Computed values

formula; space group; system; method; average volume per atom [Å³ per atom]; experiment
TaTiO4; Cmmm; pressurized to 15 GPa; PBEsol; 10.5; -
δ′-niobium(III) nitride; -; +1% isotropic strain within the (0001) plane; r2SCAN; 10.8; unstrained NbN (P63/mmc): volume 10.55 Å³/atom (diffraction)
Zn2HgCd3Se6; P3m1; +0.75% isotropic strain within the (0001) plane; PET-MAD-S 1.6+D3(BJ) (machine-learned potential); 26.7; -
yttrium oxyselenide; P-3m1; uniaxially strained by -1% along [0001]; SevenNet-l3i5 (machine-learned potential); 17.6; -
silicon(IV) oxide; Ima2; +1.5% isotropic strain within the (001) plane; PBEsol; 18.7; unstrained SiO2 (P3221): volume 12.55 Å³/atom (diffraction)
Co5Pd; P-6m2; +1.2% isotropic strain within the (11-20) plane; PBE; 11.9; -
AlAg; Pm; -; EAM (force field); 16.7; AlAg (R-3m): volume 17.18 Å³/atom (diffraction)
Hf2Ti5N7; Immm; -; GFN1-xTB (tight binding); 9.5; -